Simulation summary

When Cd4SSe3 (Cm) (+1% uniaxial strain along [010]) is calculated with AM05, the volume is 27.8 Å³/atom. We ran PW91 on Ga3AlP4 (Amm2, no. 38) (-1% biaxial strain parallel to (001)) and found that its volume is 20.9 Å³/atom. When sodium molybdate (Fd-3m, no. 227) (-1% biaxial strain parallel to (001)) is calculated with BLYP, the volume is 14.2 Å³/atom. In the lab, unstrained Na2MoO4 (Fd-3m) shows a volume of 13.50 Å³/atom (298 K, diffraction). We ran DFT-PBEsol on body-centered cubic vanadium (at p = 1.5 GPa) and found that its volume is 12.9 Å³/atom. Measurements on V (Im-3m) at ambient pressure find a volume of 13.78 Å³/atom (diffraction).